In experiments on RuO2 (P42/mnm), the volume is 10.45 Å³/atom (diffraction). When RuO2 [P42/mnm] is calculated with mBEEF, the volume is 10 Å³ per atom.
When CaAuLi [Cm] is calculated with PBEsol, the volume is 21 Å³ per atom.